Calculated properties

## palladium(II) selenide in P4₂/m
PET-OMat-S (machine-learned potential) results
volume: 20.5 Å^3/atom
observed: PdSe (P42/mbc): volume = 19.50 Å³/atom (153 K, diffraction)